Simulation summary

tetragonal lanthanum aluminum germanide (LaAlGe) (I4₁md, no. 109), +3.6% biaxial strain in the (001) plane, other dimensions held by revPBE+D3(BJ) -> calculated E_g 0.00 eV; vs experiment: unstrained LaAlGe (I41md): band gap 0 eV (a metal, no gap)
α-lithium aluminium oxide (R-3m, no. 166) by GW (G0W0@PBE) -> calculated E_g 9.25 eV